First-principles data

According to r2SCAN+rVV10, TaIrRuSe$_{6}$ (Cm, No. 8) has a volume of 20.4 Å³ per atom. According to r²SCAN, TaZrSc$_{2}$N$_{5}$ (Cm, No. 8) has a formation energy of -1.75 eV per atom. According to r²SCAN, Ni$_{2}$MnYAs$_{2}$ (P-3m1, No. 164) has a volume of 15.7 Å³ per atom. According to HSE, Re$_{2}$Ba$_{3}$O$_{9}$ (R-3m, No. 166) has a calculated band gap of 0.95 eV. At the r2SCAN+rVV10 level, GaNiYS$_{4}$ (P4$_{1}$22, No. 91) shows a calculated band gap of 1.16 eV. According to r²SCAN, SbF$_{3}$ (Swarts reagent) (Ama2, No. 40) has a shear modulus of 8 GPa and a Young's modulus of 22 GPa. According to r²SCAN, Cu$_{3}$TiSi$_{3}$ (Cmcm, No. 63) has a density of 6.02 g/cm³, an energy above competing phases of 25 meV/atom, a cohesive energy of 4.59 eV/atom and a states at Fermi level of 0.25 per eV per atom. According to HSE, GdBiO3 (P21/m) has a calculated least direct gap of 3.82 eV. In the lab, GdBiO3 (fluorite-type cubic, Fm-3m) shows a band gap of 2.25 eV (powder, UV-Vis diffuse reflectance).